GdAuSi2 (Immm) by PBE+U → maximum local spin moment 6.920 Bohr magnetons
CuInBi (I4mm) by LDA (remark: doubtful) → avg. Fermi velocity vF 8.470 10⁵ m/s
SnMoSe4 (P-3m1), at 1 GPa by PBE+D3(BJ) → density of states within about 0.4 eV of the Fermi energy 0.284 states/eV per atom
ordered Mg0.5Cd0.25Zn0.25O (P4/mmm), under biaxial strain of -1.5% in the (100) plane by WC (remark: doubtful: the gap is so narrow that the bands may be crossed or inverted) → theoretical lowest direct band-gap energy E_dir 2.352 eV
FeCoPt (C2/m), under biaxial strain of +3% in the (100) plane by rSCAN → net spin moment 1.74 μ_B/atom
La4N3F3 (P2/m), under biaxial strain of -1.5% in the (001) plane by PET-MAD-S 1.6 (machine-learned potential) → strain-induced change in total energy 3.164 meV/atom, average in-plane stress (tensile positive) -1.938 GPa
h-BN (P63/mmc), +2% uniaxial strain along [11-20] by rSCAN → theoretical lowest direct band-gap energy E_dir 4.036 eV; vs measured: BN (hexagonal (layered), P63/mmc): smallest direct gap = 6.42 eV (film, 300 K, photocurrent excitation spectroscopy)
Ga2AlAs3 (P3m1), under biaxial strain of -2.25% in the (0001) plane by PBE0@PBE → theoretical energy gap 2.36 eV
YScInN3 (I4mm) by SCAN → directionally averaged hole effective mass (harmonic mean) 0.404 mₑ
Si3N2P2 (P21/m), keeping the Ge3N2P2 lattice by PBEsol → lowest optical phonon frequency at Γ (imaginary shown as negative) -66.24 1/cm
Al2O3 (R-3) by PBEsol (remark: without LO-TO splitting) → maximum zone-center phonon frequency (no LO-TO splitting) 727 1/cm; vs measured: Al2O3 (corundum, R-3c): highest zone-centre phonon = 751 cm⁻¹ (ceramic, Raman backscattering)
MgZn3O4 (P3m1), +3% biaxial strain in the (0001) plane by PBE → cell volume per atom 12.7 Å³/atom
InBi (P4/nmm) by PBE+D3(BJ) → density of states within about 0.2 eV of the Fermi energy 0.297 states/eV per atom, avg. Fermi velocity vF 6.581 10⁵ m/s
CsSnClI2 (Pmmm) by LDA → directionally averaged hole effective mass (harmonic mean) 0.384 mₑ
Cd4Sn2SiGeO12 (R-3) by MACE-MPA-0 (machine-learned potential) → bulk modulus 173 GPa
Mg3Zn2O5 (R-3m), -3% uniaxial strain along [0001] by SevenNet-l3i5 (machine-learned potential) → strain-induced change in total energy 6.598 meV/atom, σ_uniaxial (tensile > 0) -7.022 GPa